Q: What does CHGNet 0.3.0 (machine-learned potential) give for CrFeLuO4 in R3m (uniaxially strained by +2.4% along [0001])?
A: The total energy per atom referenced to zero strain is 3.126 meV atom⁻¹ and the uniaxial tensile stress (negative in compression) is 3.081 GPa.

Q: What does Vashishta (force field) give for beta-cristobalite SiO2 in Fd-3m (uniaxially strained by -2.4% along [111])?
A: The total energy per atom referenced to zero strain is 1.993 meV atom⁻¹ and the uniaxial tensile stress (negative in compression) is -1.495 GPa.

Q: What does RPBE give for zinc-blende InP in F-43m (-0.75% uniaxial strain along [110])?
A: The hole conductivity effective mass (directional harmonic mean) is 0.126 m_e.
When unstrained InP (sphalerite, F-43m) is measured, the hole mass is 0.4 m_e.

Q: What does MACE-MPA-0 (machine-learned potential) give for Hg2CdTe3 in C222?
A: The E_form is -0.29 eV/atom.

Q: What does DFT (PBEsol) give for Cd5Zn2SSe6 in R3m?
A: The hole conductivity effective mass (directional harmonic mean) is 0.197 m_e.

Q: What does DFT (PBEsol) give for chalcopyrite ZnSiAs2 (-2% isotropic strain within the (001) plane) (remark: doubtful)?
A: The static dielectric constant is 14.4.

Task: estimate the DFT (r2SCAN) result for Sn3CuAu2 in P63/mcm ((0001) biaxial strain, ε∥ = +3%, ε⊥ = 0).
Answer: computed band gap 0.00 eV

Q: What does DFT (PBEsol) give for ordered NiGe0.125Si0.875 in Cm?
A: The V/N is 12.0 A^3/atom.

Task: estimate the DFT (PBE) result for NbFeCaSrO6 in F-43m.
Answer: a-axis length 7.857 Å, D_calc 5.101 g/cc and mean nearest-neighbor separation 2.117 Å

Task: estimate the RPBE result for AlCuNi in I4mm.
Answer: V/N 12.5 A^3/atom

Q: What does RPBE give for Hf2SnZrSi4O16 in Immm?
A: The hole conductivity effective mass (directional harmonic mean) is 1.642 m_e.

Q: What does WC give for NiPtCoMn in Imma (-3% isotropic strain within the (001) plane)?
A: The electronic DOS in a window of about ±0.2 eV centered on the Fermi energy is 1.183 states/eV per atom, the spin polarization around the Fermi energy is 26.74 % and the highest spin magnetic moment among all atomic sites is 2.767 μB.

Q: What does DFT (PBEsol) give for Fe5Co6Pt2Ni in P4mm?
A: The magnetic moment is 1.82 μB/atom.

Task: estimate the DFT (PBEsol) result for a sheet of Al2SeS (+3% biaxial strain in its plane).
Answer: mean nearest-neighbor separation 2.377 Å, thickness t measured between outermost atomic centres 4.908 Å, minimum first-shell distance around Se 2.464 Å and distance from Se to its farthest first-shell neighbor 2.477 Å

Task: estimate the PET-OMat-S (machine-learned potential) result for Mn6In2CN in P4/mmm (-0.5% biaxial strain in the (001) plane).
Answer: total energy per atom referenced to zero strain 0.242 meV atom⁻¹ and direction-averaged in-plane stress σip (positive for tension) -0.675 GPa

Q: What does DFT (r2SCAN) give for NiPdW2 in Pmmm?
A: The electronic DOS in a window of about ±0.2 eV centered on the Fermi energy is 0.882 states/eV per atom and the avg. Fermi velocity vF is 3.584 10⁵ m/s.

Task: estimate the revPBE result for BaSrTi2O6 in P4/mmm (-1.2% biaxial strain in the (100) plane).
Answer: computed minimum vertical band gap 1.949 eV
In the lab, BaSrTi2O6 (alloy, Pm-3m) shows a smallest direct gap of 3.96 eV (film, optical transmittance).

Task: estimate the DFT (PBEsol) result for rutile GeO2 (under 2.5 GPa pressure).
Answer: static dielectric constant 13.5
Measurements on GeO2 (P42/mnm) at ambient pressure find a static permittivity of 14.5 (single crystal, in the basal plane, infrared reflectance).

Q: What does DFT (PBE) give for HfLa2Ca in P-3m1?
A: The E_form is 0.21 eV/atom.

Q: What does DFT (PBE) give for Sc2AlN3 in Immm (uniaxially strained by -0.5% along [001])?
A: The a-axis length is 3.086 Å, the lattice parameter b is 4.474 Å, the lattice parameter c is 9.190 Å, the D_calc is 4.160 g/cc, the mean nearest-neighbor separation is 2.137 Å and the minimum first-shell distance around Sc is 2.173 Å.

Task: estimate the DFT (PBE) result for ZnCdPb6Se8 in P2/m.
Answer: a-axis length 7.348 Å, lattice parameter b 4.357 Å, lattice parameter c 14.31 Å, D_calc 7.589 g/cc, mean nearest-neighbor separation 2.872 Å and lattice parameter β (conventional cell) 101.4 deg

Q: What does GFN1-xTB (tight binding) give for ordered InP0.75As0.25 in Pmm2?
A: The V/N is 26.9 A^3/atom.

Task: estimate the GFN1-xTB (tight binding) result for gamma-CuI in F-43m (+1% isotropic strain within the (111) plane).
Answer: V/N 30.0 A^3/atom
When unstrained CuI (F-43m) is measured, the volume is 27.74 Å³/atom (diffraction).

Q: What does PET-OMat-S (machine-learned potential) give for SnPd2Lu2 in P4/mbm?
A: The minimum optical phonon frequency ω_min at the Γ point (imaginary modes negative) is 52.76 cm⁻¹.

Task: estimate the DFT (r2SCAN) result for ZnO.
Answer: computed minimum vertical band gap 1.225 eV
In the lab, ZnO (P63mc) shows a band gap of 3.2 eV (300 K).

Q: What does mBJ give for La2CH2 in I-4m2 (remark: doubtful)?
A: The CBM effective mass is 1.57 m_e.

Task: estimate the PET-OMAD-S (machine-learned potential) result for In3P2N in Cmc21.
Answer: E_form -0.09 eV/atom

Task: estimate the HSE06@PBE result for RbAuSe in Cmcm (+2.4% biaxial strain in the (100) plane, other dimensions held).
Answer: computed minimum vertical band gap 2.823 eV

Task: estimate the DFT (r2SCAN) result for MoHf2N3 in P-3m1 (+1.2% isotropic strain within the (0001) plane).
Answer: V/N 11.2 A^3/atom

Task: estimate the DFT (PBEsol) result for Zr2TaGeO8 in P-4m2.
Answer: D_calc 7.196 g/cc, mean nearest-neighbor separation 2.007 Å, a-axis length 3.531 Å, lattice parameter c 10.44 Å and mean bond length between the Ta site and its 4 nearest neighbours 1.990 Å

Q: What does optB86b-vdW give for VPtRu3Si5 in P4mm (remark: doubtful: it includes the strain energy of another functional's geometry)?
A: The E_form is -0.43 eV/atom.

Task: estimate the PET-MAD-S 1.6+D3(BJ) (machine-learned potential) result for WMo3S5Se3 in Cm (+1.5% biaxial strain in the (100) plane).
Answer: V/N 19.3 A^3/atom